First-principles data

tetragonal Zn4SeTe3 (P-4m2) | r²SCAN | mass density: 5.557 g cm⁻³ | mean nearest-neighbor separation: 2.584 angstrom | unit-cell edge length a: 4.249 angstrom | c-axis length: 11.97 angstrom | Zn-site bond length averaged over the 4 nearest neighbours: 2.600 angstrom
tetragonal Mg2HfSnO6 (P4/mmm) | PBEsol | mass density: 5.679 g cm⁻³ | mean nearest-neighbor separation: 2.161 angstrom | unit-cell edge length a: 4.024 angstrom | c-axis length: 7.980 angstrom | Mg-site bond length averaged over the 12 nearest neighbours: 2.837 angstrom
HfSi6C4Ge3 (R3m) | PBE | mass density: 4.902 g cm⁻³ | mean nearest-neighbor separation: 2.076 angstrom | unit-cell edge length a: 3.089 angstrom | c-axis length: 75.39 angstrom | Hf-site bond length averaged over the 10 nearest neighbours: 2.982 angstrom
tetragonal InAuSb2 (P-4m2) | PBE | mass density: 6.928 g cm⁻³ | mean nearest-neighbor separation: 2.743 angstrom | unit-cell edge length a: 4.632 angstrom | Au-site bond length averaged over the 4 nearest neighbours: 2.696 angstrom
hexagonal MoCrAlC (P63mc) | PBEsol | mass density: 6.490 g cm⁻³ | mean nearest-neighbor separation: 2.165 angstrom | unit-cell edge length a: 2.913 angstrom | c-axis length: 13.02 angstrom | Mo-site bond length averaged over the 3 nearest neighbours: 2.098 angstrom
trigonal FeNi (P3m1) | PBE | mass density: 8.389 g cm⁻³ | mean nearest-neighbor separation: 2.502 angstrom | unit-cell edge length a: 2.512 angstrom | c-axis length: 12.45 angstrom | Fe-site bond length averaged over the 12 nearest neighbours: 2.529 angstrom [lab value: FeNi (tetrataenite, P4/mmm): density 8.28 g/cm³]
hcp cadmium | PBEsol | mass density: 8.843 g cm⁻³ | mean nearest-neighbor separation: 2.941 angstrom | unit-cell edge length a: 2.941 angstrom | c-axis length: 5.637 angstrom | Cd-site bond length averaged over the 12 nearest neighbours: 3.116 angstrom [lab value: density 8.65 g/cm³ (distorted hexagonal), a = 2.979, c = 5.618 Å]
monoclinic MnFe4Pd11 (Cm) | PBE | mass density: 10.26 g cm⁻³ | mean nearest-neighbor separation: 2.697 angstrom | unit-cell edge length a: 8.723 angstrom | unit cell dimension b: 3.870 angstrom | c-axis length: 14.01 angstrom | angle β between the conventional lattice vectors a and c: 97.39 °
monoclinic In2BPSb2 (C2/m) | PBE | mass density: 5.816 g cm⁻³ | mean nearest-neighbor separation: 2.418 angstrom | unit-cell edge length a: 6.280 angstrom | unit cell dimension b: 6.210 angstrom | c-axis length: 15.13 angstrom | angle β between the conventional lattice vectors a and c: 94.83 °
B1 cadmium sulfide | PBE+D3(BJ) | mass density: 6.002 g cm⁻³ | mean nearest-neighbor separation: 2.714 angstrom | unit-cell edge length a: 5.428 angstrom | shortest Cd–X distance (X any atom): 2.714 angstrom [lab value: a = 5.464 Å (powder); CdS (greenockite (wurtzite type), P63mc): density 4.772 g/cm³]
monoclinic MnZnBr4 (P2/m) | rev-vdW-DF2 | mass density: 4.715 g cm⁻³ | mean nearest-neighbor separation: 2.648 angstrom | unit-cell edge length a: 6.201 angstrom | unit cell dimension b: 3.789 angstrom | c-axis length: 6.594 angstrom | angle β between the conventional lattice vectors a and c: 90.03 °
rhombohedral gallium bismuthide (R-3m) | PBE | mass density: 8.592 g cm⁻³ | mean nearest-neighbor separation: 3.257 angstrom | unit-cell edge length a: 3.484 angstrom | c-axis length: 15.37 angstrom | shortest Bi–X distance (X any atom): 3.257 angstrom
cubic Sr2AlBiO6 (Fm-3m) | PBE | mass density: 6.468 g cm⁻³ | mean nearest-neighbor separation: 2.127 angstrom | unit-cell edge length a: 8.046 angstrom | Bi-site bond length averaged over the 6 nearest neighbours: 2.097 angstrom
rhombohedral indium oxide (R3m) | r²SCAN | mass density: 6.868 g cm⁻³ | mean nearest-neighbor separation: 2.124 angstrom | unit-cell edge length a: 3.507 angstrom | c-axis length: 18.91 angstrom | first-shell ⟨d⟩ at the In site: 2.176 angstrom [lab value: In2O3 (bcc, Ia-3): density 7.18 g/cm³]
rock-salt NdSe (Fm-3m) | PBE | mass density: 6.752 g cm⁻³ | mean nearest-neighbor separation: 3.016 angstrom | unit-cell edge length a: 6.033 angstrom | Se-site bond length averaged over the 6 nearest neighbours: 3.016 angstrom [lab value: a = 5.907 Å (NaCl type)]
KBiZr2O6 (Pmm2) | PBE | mass density: 5.897 g cm⁻³ | mean nearest-neighbor separation: 2.157 angstrom | unit-cell edge length a: 4.144 angstrom | unit cell dimension b: 8.415 angstrom | c-axis length: 4.252 angstrom | Zr-site bond length averaged over the 6 nearest neighbours: 2.125 angstrom
hexagonal RbAg4In6 (P-6m2) | r²SCAN | mass density: 7.494 g cm⁻³ | mean nearest-neighbor separation: 2.973 angstrom | unit-cell edge length a: 8.209 angstrom | c-axis length: 4.579 angstrom | first-shell ⟨d⟩ at the Ag site: 2.945 angstrom
AgLiZnS2 (I-4m2) | PBEsol | mass density: 4.822 g cm⁻³ | mean nearest-neighbor separation: 2.498 angstrom | unit-cell edge length a: 3.722 angstrom | c-axis length: 12.14 angstrom | Ag-site bond length averaged over the 8 nearest neighbours: 3.078 angstrom
cubic mercury(II) phosphide (Pn-3m) | PBEsol | mass density: 9.053 g cm⁻³ | mean nearest-neighbor separation: 2.704 angstrom | unit-cell edge length a: 6.245 angstrom | Hg-site bond length averaged over the 4 nearest neighbours: 2.704 angstrom
Ti3ZrO8 (P-4m2) | r²SCAN | mass density: 4.919 g cm⁻³ | mean nearest-neighbor separation: 1.940 angstrom | unit-cell edge length a: 3.436 angstrom | c-axis length: 10.38 angstrom | Ti-site bond length averaged over the 4 nearest neighbours: 1.922 angstrom
hexagonal YTiO3 (P63/mmc) | PBE | mass density: 4.751 g cm⁻³ | mean nearest-neighbor separation: 2.057 angstrom | unit-cell edge length a: 3.510 angstrom | c-axis length: 12.11 angstrom | Ti-site bond length averaged over the 5 nearest neighbours: 2.013 angstrom
HfSi2CGe2 (P3m1) | PBE | mass density: 6.514 g cm⁻³ | mean nearest-neighbor separation: 2.223 angstrom | unit-cell edge length a: 3.167 angstrom | c-axis length: 11.50 angstrom | Hf-site bond length averaged over the 4 nearest neighbours: 2.815 angstrom
monoclinic CdMgCl4 (C2/m) | PBE+D3(BJ) | mass density: 3.248 g cm⁻³ | mean nearest-neighbor separation: 2.542 angstrom | unit-cell edge length a: 11.93 angstrom | unit cell dimension b: 3.730 angstrom | c-axis length: 6.510 angstrom | angle β between the conventional lattice vectors a and c: 100.5 °
Mg3ZnO4 (Pm-3m) | PBEsol | mass density: 4.444 g cm⁻³ | mean nearest-neighbor separation: 2.114 angstrom | unit-cell edge length a: 4.228 angstrom | shortest Zn–X distance (X any atom): 2.114 angstrom